Calculated properties

1. hcp Cd (space group P63/mmc), (10-10) in-plane biaxial strain of -1.5%: PET-OMAD-S (machine-learned potential) atomic volume 21 Å3/atom; vs experiment: unstrained Cd (P63/mmc): volume = 21.59 Å³/atom (diffraction)
2. fcc Pb, under 2 GPa: AM05 atomic volume 30 Å3/atom; vs experiment: Pb (Fm-3m) at ambient pressure: volume = 30.32 Å³/atom (diffraction)
3. alpha-Ta: PBE+SOC atomic volume 18 Å3/atom; vs experiment: volume = 18.01 Å³/atom (diffraction)
4. antiperovskite K3AuO, (001) in-plane biaxial strain of -0.5%: DFT (r2SCAN) atomic volume 28 Å3/atom; vs experiment: unstrained K3AuO (Pm-3m): volume = 28.78 Å³/atom (diffraction)
5. B2 WMo: DFT (PBE) atomic volume 16 Å3/atom
6. GaAl3As4 (space group P-43m): PET-OMAD-S (machine-learned potential) atomic volume 23 Å3/atom
7. Mg4SnSi (space group P4/mmm): DFT (PBE) atomic volume 24 Å3/atom
8. B3PAsSb (space group Imm2): DFT (PBEsol) atomic volume 14 Å3/atom